Compound; Space group; Case; Theory; Result; experimental value
LuHfNbO₆; P312; -; r2SCAN; "D_calc 8.17 g/cm3; cohesive energy E_c 7.13 eV atom⁻¹"; -
Cs4Cu4Se5; C2/m; no spin; r2SCAN; "D_calc 4.98 g/cm3; cohesive energy E_c 3.14 eV atom⁻¹; N(E_F) 0.515 per eV per atom"; -
Mg8Zr2As3Se7; R-3m; -; LDA; magnetization M 0.00 μB per atom; -
La₂Rh₂Cd; P4/mbm; -; r2SCAN; "D_calc 8.50 g/cm3; cohesive energy E_c 4.63 eV atom⁻¹; N(E_F) 0.659 per eV per atom"; -
CsFeSiO₄; P6₃; -; PBE; "D_calc 3.75 g/cm3; cohesive energy E_c 5.33 eV atom⁻¹"; -
ReO3; P-31c; -; PBE; "D_calc 8.02 g/cm3; decomposition energy (negative if stable) 91 meV atom⁻¹; cohesive energy E_c 5.88 eV atom⁻¹; N(E_F) 0.28 per eV per atom"; ReO3 (cubic, Pm-3m): density = 7.424 g/cm³ (293 K, X-ray density)
ScNi2Si2; I4/mmm; -; PBE; "shear modulus μ 61 GPa; elastic modulus (E) 160 GPa"; -
LaMn₂SiC; Cmcm; -; r2SCAN; magnetization M 0.00 μB per atom; -
Mn₂VPN₄; P2₁; -; r2SCAN; "D_calc 4.67 g/cm3; decomposition energy (negative if stable) 136 meV atom⁻¹; cohesive energy E_c 4.92 eV atom⁻¹"; -
Na3Mo4O12; P4/mmm; -; r2SCAN; magnetization M 0.00 μB per atom; -
Mn₂ReTcO₆; R3; -; r²SCAN+U; "D_calc 7.33 g/cm3; decomposition energy (negative if stable) 54 meV atom⁻¹"; -
RbNaBe2F6; I4/mmm; -; TASK; theoretical direct–fundamental bandgap difference (TASK) 0.03 eV; -
Na6Sn2S7; C2/c; -; r2SCAN; theoretical band gap 2.65 eV; -
TlVF₆; R3̄; -; r2SCAN; heat of formation -2.79 eV atom⁻¹; -
RbNaHfF₆; P4/nmm; -; HSE06; theoretical band gap 9.36 eV; -
CuCdF4; R-3; -; PBE; volume per atom 16.0 Å^3/atom; CuCdF4 (I4/mcm): volume = 12.21 Å³/atom (293 K, diffraction)